AlMoPt2 [Pmm2]
functional: r2SCAN
electronic density of states near the Fermi level (within about 0.2 eV): 0.541 states/eV per atom
avg. Fermi velocity vF: 3.677 10⁵ m/s

hcp aluminum [No. 194]
functional: PBEsol
electronic density of states near the Fermi level (within about 0.2 eV): 0.410 states/eV per atom
avg. Fermi velocity vF: 15.02 10⁵ m/s

TiMoSi2 [No. 31]
functional: PBEsol
electronic density of states near the Fermi level (within about 0.2 eV): 0.491 states/eV per atom

FeNi [No. 221], cell parameters taken from FePd
functional: PBEsol
electronic density of states near the Fermi level (within about 0.2 eV): 1.827 states/eV per atom
avg. Fermi velocity vF: 2.437 10⁵ m/s
spin polarization ratio near the Fermi energy: -80.30 %
maximum local spin moment: 3.015 μ_B
lab value: unstrained FeNi (alloy, Fm-3m): ordered moment = 2.6 μB (for Fe, neutron diffuse scattering)

Sr2Pd2In [No. 15], -0.8% axial strain in the [001] direction
functional: PBE
electronic density of states near the Fermi level (within about 0.2 eV): 0.427 states/eV per atom
E(ε) − E(0): 0.274 meV/atom
stress along the uniaxial loading direction (positive for tension): -0.404 GPa

metallic rhodium (Rh) [No. 225]
functional: PBEsol
electronic density of states near the Fermi level (within about 0.2 eV): 1.286 states/eV per atom
avg. Fermi velocity vF: 6.146 10⁵ m/s
Voigt–Reuss–Hill shear modulus: 170.6 GPa
aggregate Young's modulus Y (VRH): 428.1 GPa
elastic modulus C11: 461.2 GPa
elastic modulus C12: 205.9 GPa
lab value: shear modulus = 153 GPa, Young's modulus = 379 GPa (fcc), C11 = 413 GPa (single crystal), C12 = 194 GPa (fcc, 300 K)

Zr6FeTe2 [No. 189], (0001) in-plane biaxial strain of +1.5%
functional: MS2
electronic density of states near the Fermi level (within about 0.2 eV): 0.711 states/eV per atom

Li2Ag2Sn2Sb3As [No. 42], (100) in-plane biaxial strain of -0.8%
functional: PBE
electronic density of states near the Fermi level (within about 0.2 eV): 0.167 states/eV per atom
E(ε) − E(0): 0.716 meV/atom
average in-plane stress (tensile positive): -0.541 GPa

Co4N [P-43m]
functional: PBEsol
electronic density of states near the Fermi level (within about 0.2 eV): 1.193 states/eV per atom
spin polarization ratio near the Fermi energy: -31.65 %
maximum local spin moment: 1.063 μ_B
lab value: Co4N (Pm-3m): ordered moment = 1.43 μB (film, for Co, 300 K, XMCD)

NbW3 [Cmmm], -1.5% biaxial strain in the (001) plane
functional: PW91
electronic density of states near the Fermi level (within about 0.2 eV): 0.426 states/eV per atom
E(ε) − E(0): 10.74 meV/atom
average in-plane stress (tensile positive): -7.298 GPa

Sr2RuNbO6 [P4/mmm], -3% biaxial strain in the (001) plane
functional: PBE
remark: doubtful
electronic density of states near the Fermi level (within about 0.2 eV): 0.323 states/eV per atom
spin polarization ratio near the Fermi energy: -10.57 %
maximum local spin moment: 0.521 μ_B
E(ε) − E(0): 32.35 meV/atom

hafnium monosilicide (HfSi) [No. 65], cell parameters taken from TiSi
functional: WC
electronic density of states near the Fermi level (within about 0.2 eV): 0.324 states/eV per atom
avg. Fermi velocity vF: 6.798 10⁵ m/s

Zn3In [No. 139]
functional: AM05
electronic density of states near the Fermi level (within about 0.2 eV): 0.282 states/eV per atom
avg. Fermi velocity vF: 15.77 10⁵ m/s

AlW2Mo3 [Pm]
functional: PBEsol
electronic density of states near the Fermi level (within about 0.2 eV): 0.548 states/eV per atom

Si2Bi2O [I4/mmm]
functional: MS2
electronic density of states near the Fermi level (within about 0.2 eV): 0.354 states/eV per atom

AgPd2Ge [Fm-3m]
functional: r2SCAN
electronic density of states near the Fermi level (within about 0.2 eV): 0.415 states/eV per atom
avg. Fermi velocity vF: 8.141 10⁵ m/s

Ti5Nb [No. 47]
functional: LDA (VWN)
electronic density of states near the Fermi level (within about 0.2 eV): 1.755 states/eV per atom

TaWS3Se [P3m1], +2% biaxial strain in the (0001) plane, other dimensions held
functional: PBE+D3(BJ)
electronic density of states near the Fermi level (within about 0.2 eV): 0.421 states/eV per atom
E(ε) − E(0): 11.42 meV/atom
average in-plane stress (tensile positive): 4.891 GPa

Si5C4Ge [No. 156]
functional: SCAN
electronic density of states near the Fermi level (within about 0.2 eV): 0.185 states/eV per atom

TiTaSiGe [No. 59], (100) in-plane biaxial strain of +2.4%
functional: PBE
electronic density of states near the Fermi level (within about 0.2 eV): 0.470 states/eV per atom
E(ε) − E(0): 10.63 meV/atom
average in-plane stress (tensile positive): 4.379 GPa

HgPbO3 [No. 155]
functional: r2SCAN+D3(BJ)
remark: doubtful
electronic density of states near the Fermi level (within about 0.2 eV): 0.092 states/eV per atom

Zr4Al2CN [No. 164], cell parameters taken from Ti4Al2CN
functional: PBE
electronic density of states near the Fermi level (within about 0.2 eV): 0.471 states/eV per atom

Ni3Cu3In2 [No. 25]
functional: LDA
electronic density of states near the Fermi level (within about 0.2 eV): 0.499 states/eV per atom

germanium-II
functional: PBE
electronic density of states near the Fermi level (within about 0.2 eV): 0.389 states/eV per atom
avg. Fermi velocity vF: 13.66 10⁵ m/s
Voigt–Reuss–Hill shear modulus: 33.68 GPa
aggregate Young's modulus Y (VRH): 86.22 GPa
polycrystalline Poisson's ratio ν (Hill average): 0.280
longitudinal acoustic velocity (polycrystalline average): 4.250 km s⁻¹
lab value: Ge (Fd-3m): shear modulus = 54.8 GPa, longitudinal speed of sound = 5.41 km/s; Ge (cubic, Fd-3m): Young's modulus = 130.3 GPa (298 K); Ge (diamond, Fd-3m): Poisson's ratio = 0.26 (300 K)